According to PET-MAD-S 1.6 (machine-learned potential), the (100) surface plane of PdPb$_{2}$Sn$_{2}$ (P2/c) (thickness t = 18.1 Å) has an E$_{surf}$ of 0.32 J m⁻².
According to DFT-PBEsol, FeRu3Zn2Ge2 (I4mm) (remark: doubtful: it includes the strain energy of another functional's geometry) has a mixing enthalpy with respect to P4/mmm Ru$_{2}$ZnGe and P4/mmm Fe$_{2}$ZnGe of 0.611 meV atom⁻¹.
At the WC level, the point defect $\mathrm{P_{Sb}}$ (site 2 of 2) in Ga$_{3}$AsSb$_{2}$ (P3m1) (1 out of 8) (remark: doubtful: it includes the strain energy of another functional's geometry) shows a ΔE$_{sub}$ of -0.38 eV.
At the DFT (LDA) level, the point defect $\mathrm{Ge_{P}}$ in PAsO$_{4}$ (Pnma) (1 out of 8) (remark: doubtful: it includes the strain energy of another functional's geometry) shows a ΔE$_{sub}$ of 4.86 eV.
At the AM05 level, the point defect $\mathrm{As_{P}}$[0] in InAlPAs (Cc) (32-atom host supercell, chemical potentials taken from the elemental phases) (remark: doubtful: it includes the strain energy of another functional's geometry) shows a formation energy of 0.17 eV.
According to DFT-PBE, the point defect $\mathrm{As_{Ge}}$ (next to 5 Ge, 3 Nb and 2 Ta) in Ta$_{2}$NbGe$_{6}$ (C222) (1 out of 24) has a unit-cell parameter a of 5.005 Å, a lattice constant b of 8.674 Å, a lattice parameter c of 6.805 Å, an average bond length at the dopant site (10 nearest neighbors) of 2.817 Å and an atomic volume change ΔΩ/Ω$_{0}$ of 0.105 %.
According to DFT-PBEsol, InGaAsBi (R3m) has a mean atomic volume of 29.8 A^3/atom.
At the DFT-PBEsol level, TlSe-type InTlTe$_{2}$ (I4/mcm) shows a unit-cell parameter a of 7.999 Å, a lattice parameter c of 7.325 Å and a crystallographic density D$_{x}$ of 8.140 g/cm³. Measurements on it find a = 8.494 Å.
According to WC, the (11$\bar{2}$0) surface plane of Li$_{2}$CdZnP$_{2}$ (R3m) (thickness t = 6.3 Å) has an IP of 4.22 eV.
At the optB86b-vdW level, P substituting for O (3-fold site) in monoclinic HfO2 (P21/c) (1 in 16) shows a total spin magnetic moment of the cell of 1 μ_B and a maximum spin magnetic moment on a single atom of 0.306 μ_B.
At the CHGNet 0.3.0 (machine-learned potential) level, the (111) surface plane of Ag (thickness t = 4.7 Å) shows an E$_{surf}$ of 0.48 J m⁻². Experimentally, Ag (Fm-3m) has a mean surface energy of 1.14 J/m².
According to DFT (LDA), the point defect $\mathrm{V_{Al}}$[0] (site 1 of 2) in GaAl$_{2}$P$_{3}$ (P3m1) (24-atom host supercell, chemical potentials taken from the elemental phases) (remark: doubtful: it includes the strain energy of another functional's geometry) has a formation energy of 5.10 eV.
According to SevenNet-0 (machine-learned potential), a neutral Ti vacancy in BaTiO3 (Amm2) (30-atom cell, from the pure elements) has a formation energy of 13.38 eV.
At the PET-MAD-S 1.6 (machine-learned potential) level, Mg3STe2 (Immm) shows a frequency of the highest optical mode at Γ in the computed cell of 309.4 cm-1.
According to AM05, the (010) surface plane of TiVO$_{4}$ (Cmmm) (thickness t = 13.0 Å) has a work function of 5.13 eV.
According to DFT (r2SCAN), TaNbO5 (C2/m) has a mean atomic volume of 13.8 A^3/atom.